Simulation summary

[r²SCAN+rVV10] cesium hydride (Pm-3m): formation energy per atom = -0.30 eV/atom [expt.: CsH (Fm-3m): formation enthalpy -54.2 kJ/mol (at 298 K, from a table of recommended values)]
[r2SCAN] TiWBC (Cmcm): formation energy per atom = -0.71 eV/atom
[r2SCAN] TiIr2 (Cmmm): formation energy per atom = -0.86 eV/atom
[HSE06] Rb2BaPt2(CN)8 (P4/mmm): formation energy per atom = -0.23 eV/atom
[r2SCAN] Sc3Nb2N4S2 (R-3m): formation energy per atom = -1.79 eV/atom
[r2SCAN] Be2Ge2AsP3 (Pc): formation energy per atom = -0.30 eV/atom
[HSE06+D3] Cd5Zn(OH)S5Cl (Cm): formation energy per atom = -0.85 eV/atom
[r²SCAN+U] CaMnFeO4 (P-6): formation energy per atom = -2.23 eV/atom
[r²SCAN0] CaMg2F6 (C2/m): formation energy per atom = -4.03 eV/atom
[r²SCAN+U] LiFeSiO4 (R3): formation energy per atom = -2.46 eV/atom
[HSE06] CuTi5TaO13 (Cm): formation energy per atom = -2.91 eV/atom
[r²SCAN+rVV10] carbon dioxide (R-3c): formation energy per atom = -1.37 eV/atom